Computed values

Na4Li8Sn3Sb [I4/mmm, No. 139] by r2SCAN meta-GGA => volume 20.3 Å³ per atom
LaYNb2O2N4 [Pmc21, No. 26] by HSE06 hybrid DFT => volume 12.8 Å³ per atom
Cr3Ga [Fm-3m] by r2SCAN meta-GGA => volume 13.6 Å³ per atom [experiment: Cr3Ga (Pm-3n): volume = 12.58 Å³/atom (diffraction)]
Ag2HgSiTe4 [Pc] by r2SCAN meta-GGA => volume 31.6 Å³ per atom
SrCaTa3NbSi8O28 [P1, No. 1] by r2SCAN meta-GGA => volume 14.2 Å³ per atom
CuWMoO7 [P-1, No. 2] by r2SCAN meta-GGA => volume 13.1 Å³ per atom
MgTi3N4 [Pm-3m, No. 221] by r2SCAN meta-GGA => volume 9.5 Å³ per atom
Ta18Pt2AlSb3 [P-3] by r²SCAN+rVV10 => volume 17.7 Å³ per atom
zinc metaborate [I-4, No. 82] by r2SCAN meta-GGA => volume 8.3 Å³ per atom
Li3Ca2NbP4 [P-3m1, No. 164] by r2SCAN meta-GGA => volume 20.4 Å³ per atom
CsAu2Zn [R-3m, No. 166] by r2SCAN meta-GGA => volume 29.6 Å³ per atom
Zr3Ti2Pt3 [P63/mcm, No. 193] by r2SCAN meta-GGA => volume 18.4 Å³ per atom